DFT results

DFT (PBEsol) run on rhombohedral C3Si2 in R3m, at p = 9 GPa finished: mean atomic volume = 9.0 Å³ per atom
PET-MAD-S 1.6 (machine-learned potential) run on In3Ga2AlP6 in Cm finished: mean atomic volume = 22.9 Å³ per atom
PET-OMAD-S (machine-learned potential) run on hexagonal AgBSi in P63/mmc, at p = 10 GPa finished: mean atomic volume = 12.8 Å³ per atom
DFT (PBE) run on orthorhombic CaO2SeZr in Amm2 finished: mean atomic volume = 18.8 Å³ per atom
DFT (PBE) run on monoclinic GeHfSi3Ti3 in Pm, under biaxial strain of +2.4% in the (010) plane finished: mean atomic volume = 16.3 Å³ per atom
PET-OMat-S (machine-learned potential) run on SiGe in P63mc finished: mean atomic volume = 22.0 Å³ per atom
PET-OMAD-S (machine-learned potential) run on orthorhombic tungsten molybdenum nitride (WMo2N3) in Cmc21, under biaxial strain of +0.75% in the (001) plane finished: mean atomic volume = 9.9 Å³ per atom
CHGNet 0.3.0 (machine-learned potential) run on tetragonal lead hafnium niobium oxide (Pb2HfNbO6) in P4/mmm finished: mean atomic volume = 14.1 Å³ per atom
PET-OMat-S (machine-learned potential) run on cubic barium ruthenium tantalum oxide (Ba2RuTaO6) in Fm-3m finished: mean atomic volume = 13.7 Å³ per atom
SevenNet-0 (machine-learned potential) run on cubic cesium sodium iron fluoride (Cs2NaFeF6) in Fm-3m finished: mean atomic volume = 17.5 Å³ per atom [experiment: volume = 16.68 Å³/atom (diffraction)]
DFT (PBEsol) run on Se in P3121 finished: mean atomic volume = 24.1 Å³ per atom [experiment: volume = 26.10 Å³/atom (diffraction)]
rSCAN run on trigonal copper aluminum gallium oxide (Cu2AlGaO4) in P-3m1 finished: mean atomic volume = 10.5 Å³ per atom
DFT (PBEsol) run on Te in Pm-3m finished: mean atomic volume = 31.3 Å³ per atom [experiment: Te (P3121): volume = 33.99 Å³/atom (diffraction)]
MACE-MPA-0 (machine-learned potential) run on murdochite-type Ni6MnO8 in Fm-3m, -1.5% uniaxial strain along [110] (remark: not the ground state) finished: mean atomic volume = 10.1 Å³ per atom [experiment: unstrained Ni6MnO8 (Fm-3m): volume = 9.60 Å³/atom (diffraction)]
RPBE run on ZB indium phosphide, under biaxial strain of +1.5% in the (001) plane finished: mean atomic volume = 27.6 Å³ per atom [experiment: unstrained InP (F-43m): volume = 25.41 Å³/atom (diffraction)]
MACE-MPA-0 (machine-learned potential) run on cubic Al4AsSb3 in P-43m finished: mean atomic volume = 28.1 Å³ per atom
DFT (PBE) run on monoclinic niobium molybdenum arsenide (NbMoAs4) in Cm, under uniaxial strain of -1.2% in the [010] direction finished: mean atomic volume = 17.7 Å³ per atom
DFT (PBE) run on InAlO3 in R32 finished: mean atomic volume = 10.9 Å³ per atom
DFT (PBE) run on monoclinic Mg3N2O8 in P21/c, under uniaxial strain of -2% in the [001] direction finished: mean atomic volume = 10.8 Å³ per atom
rev-vdW-DF2 run on orthorhombic AlB3N4 in Pmm2, at p = 2 GPa finished: mean atomic volume = 9.5 Å³ per atom
PET-OMat-S (machine-learned potential) run on rhombohedral GeRu4Si3 in R3, under uniaxial strain of +2.4% in the [0001] direction finished: mean atomic volume = 13.8 Å³ per atom
optB88-vdW run on tetragonal BiGeSbSe4 in I-4m2 finished: mean atomic volume = 27.5 Å³ per atom
DFT (PBE) run on orthorhombic LaInO3 in Pnma finished: mean atomic volume = 14.5 Å³ per atom [experiment: volume = 13.97 Å³/atom (295 K, diffraction)]
rigid-ion Morse (force field) run on rhombohedral magnesium metastannate in R32 finished: mean atomic volume = 11.4 Å³ per atom